Simulation summary

formula & symmetry & system & functional & remark & result & observed \\
\hline
Nb3Au2 & I4/mmm & Lu substituting for Nb (next to 5 Au and 9 Nb), 1 in 15 & r2SCAN+SOC & - & density of states within about 0.4 eV of the Fermi energy 0.661 states/eV per atom & - \\
rhombohedral ordered Zr$_{0.75}$Ti$_{0.25}$Te$_{2}$ & R-3m, rhombohedral & - & SCAN+rVV10 & - & density of states within about 0.4 eV of the Fermi energy 0.302 states/eV per atom & - \\
tetragonal LaRh$_{2}$SiZn & P4/nmm, tetragonal & neutral H in an interstitial position ($\mathrm{H_{i}}$), 30-atom host supercell & r2SCAN-L & - & density of states within about 0.4 eV of the Fermi energy 0.440 states/eV per atom & - \\
monoclinic As$_{2}$GaIn$_{5}$N$_{4}$ & Cm, monoclinic & - & MS1 & - & density of states within about 0.4 eV of the Fermi energy 0.068 states/eV per atom & - \\
CaPd2Au4 & I4/mmm & (101) surface, 8.4 Å film & hybrid DFT (HSE06) & - & work function Φ 4.83 eV & - \\
hexagonal AgAuBa$_{2}$Sb$_{2}$ & P-6m2, hexagonal & Si-on-Sb substitution ($\mathrm{Si_{Sb}}$) (next to 3 Ag), 1 out of 8 & hybrid DFT (HSE06) & - & density of states within about 0.4 eV of the Fermi energy 0.186 states/eV per atom & - \\
monoclinic BiIn$_{3}$S$_{6}$ (010) surface & P2$_{1}$/m, monoclinic & thickness t = 5.8 Å & HISS+SOC & - & IP 6.44 eV & - \\
tetragonal C$_{2}$NbTi (110) surface & P4/mmm, tetragonal & thickness t = 6.6 Å & optB88-vdW & - & work function Φ 4.04 eV & - \\
Zr4Ti2NbBi & Amm2 & - & vdW-DF3-opt2 & - & enthalpy of formation -0.04 eV/atom & - \\
tetragonal AgSr$_{5}$Zn$_{4}$ & P4/mmm, tetragonal & - & DFT (r2SCAN) & - & calculated band-gap energy 0.00 eV & - \\
trigonal O$_{6}$PbSrTe & P312, trigonal & neutral interstitial Te ($\mathrm{Te_{i}}$), supercell size: 27 atoms, reference: pure elements & DFT (r2SCAN) & - & formation enthalpy 2.20 eV & - \\
monoclinic O$_{2}$Y (010) surface & C2/m, monoclinic & thickness t = 7.4 Å & hybrid DFT (HSE06) & - & IP 5.01 eV & - \\
orthorhombic Ag$_{6}$Au$_{5}$Zn (001) surface & Immm, orthorhombic & thickness t = 6.0 Å & r2SCAN+D4 & doubtful: it includes the strain energy of another functional's geometry & E$_{surf}$ 1.25 J m⁻² & - \\
tetragonal Ge$_{4}$Ir$_{3}$La$_{2}$Rh & P-4m2, tetragonal & neutral Ir-on-Ge antisite defect ($\mathrm{Ir_{Ge}}$) (site 3 of 3), supercell size: 30 atoms, reference: pure elements & r2SCAN+SOC & doubtful: it includes the strain energy of another functional's geometry & formation enthalpy 1.96 eV & - \\
orthorhombic CaHgP$_{2}$Sr (100) surface & Cmc2$_{1}$, orthorhombic & thickness t = 8.5 Å & vdW-DF-C09 & - & IP 3.76 eV & - \\
monoclinic Rb$_{2}$Sb$_{2}$Sn & C2/c, monoclinic & Si-on-Sb substitution ($\mathrm{Si_{Sb}}$), 1 out of 12 & DFT (r2SCAN) & - & net spin magnetization integrated over the cell 1 μB; largest local magnetic moment (spin contribution) 0.363 μB & - \\
tetragonal Al$_{4}$CrRu$_{5}$ (110) surface & P4/mmm, tetragonal & thickness t = 6.3 Å & r2SCAN+rVV10 & doubtful & density of states within about 0.2 eV of the Fermi energy 0.917 states/eV per atom; spin polarization ratio near the Fermi energy 31.29 %; largest local magnetic moment (spin contribution) 2.833 μB & - \\
BeLa3CrS7 & P63 & neutral S vacancy (site 3 of 3), 24-atom cell & r2SCAN+rVV10 & not the ground state & net spin magnetization integrated over the cell 8 μB; largest local magnetic moment (spin contribution) 3.520 μB & - \\
monoclinic FeH$_{2}$O$_{5}$P & C2/c, monoclinic & N-on-O substitution ($\mathrm{N_{O}}$) (next to 2 H), with 10% nitrogen & DFT-PBEsol & not the ground state & calculated energy of the lowest unoccupied state relative to the highest occupied state 0.000 eV & - \\
Al$_{2}$FeMn & - & (110) thin film, thickness ≈ 8 Å & DFT (r2SCAN) & doubtful & work function Φ 4.55 eV & - \\
Ca6PtO8 & Fm-3m & neutral Li interstitial, 30-atom cell & DFT (r2SCAN) & - & reflectivity at 589 nm 19.30 %; refractive index at 589 nm 2.457; extinction coefficient κ (λ = 589 nm) 0.476; refractive index at 193 nm 1.599; extinction coefficient κ (λ = 193 nm) 0.792 & - \\
perovskite BiO$_{3}$Rh (001) surface & - & thickness t = 5.3 Å & hybrid DFT (HSE06) & - & calculated band-gap energy 1.76 eV & bulk BiO3Rh (Pnma): band gap 1.3 eV (powder, diffuse reflectance) \\
minium (lead tetroxide) & - & Mo-on-Pb substitution ($\mathrm{Mo_{Pb}}$) (3-fold site), 1 out of 12 & DFT (r2SCAN) & doubtful: two programs disagree under PBEsol & energy of substitution -3.09 eV & - \\
V2WRh & P4/mmm & (110) surface, 4.3 Å film & DFT (r2SCAN) & - & work function Φ 4.51 eV & - \\
trigonal NbS$_{8}$SnW$_{2}$ & P3m1, trigonal & neutral vacancy on the S sublattice ($\mathrm{V_{S}}$) (site 4 of 8), supercell size: 36 atoms, reference: pure elements & r2SCAN+rVV10 & - & formation enthalpy 2.63 eV & - \\
fluorite-type nickel disilicide & - & Be-on-Ni substitution ($\mathrm{Be_{Ni}}$), 1 out of 8 & PBEsol+DMFT & - & largest screened d-shell local moment in the paramagnetic phase 0.034 μB; highest instantaneous on-site magnetic moment of the d electrons 0.972 μB & - \\
rhombohedral Ag$_{6}$Cu (11-20) surface & R-3m, rhombohedral & thickness t = 4.3 Å & WC & - & work function Φ 4.25 eV & - \\
monoclinic ordered Sb$_{2}$Se$_{0.5}$Te$_{2.5}$ & Cm, monoclinic & neutral vacancy on the Te sublattice ($\mathrm{V_{Te}}$) (site 2 of 5), supercell size: 30 atoms, reference: pure elements & LDA+SOC & doubtful: it includes the strain energy of another functional's geometry & formation enthalpy 1.62 eV & - \\
monoclinic AsSbTe$_{3}$ & C2/m, monoclinic & - & HSE06+D3 & - & calculated lowest direct band-gap energy E$_{dir}$ 0.585 eV & - \\
hexagonal OY$_{3}$ & P6$_{3}$22, hexagonal & neutral interstitial Y ($\mathrm{Y_{i}}$), 24-atom supercell, Y-rich conditions & MACE-MPA-0 (machine-learned potential) & - & formation enthalpy 3.38 eV & - \\
orthorhombic Cu$_{2}$HgS$_{2}$Se$_{2}$Si (110) surface & Fmm2, orthorhombic & thickness t = 13.9 Å & PBEsol+D3(BJ) & doubtful: it includes the strain energy of another functional's geometry & E$_{surf}$ 0.92 J m⁻² & - \\
monoclinic cadmium(II) oxalate (CdC$_{2}$O$_{4}$) & P2$_{1}$/c, monoclinic & Ge-on-C substitution ($\mathrm{Ge_{C}}$), 1 out of 8 & HISS & - & calculated maximum gap around the Fermi energy 5.324 eV; calculated energy of the lowest unoccupied state relative to the highest occupied state 5.324 eV & - \\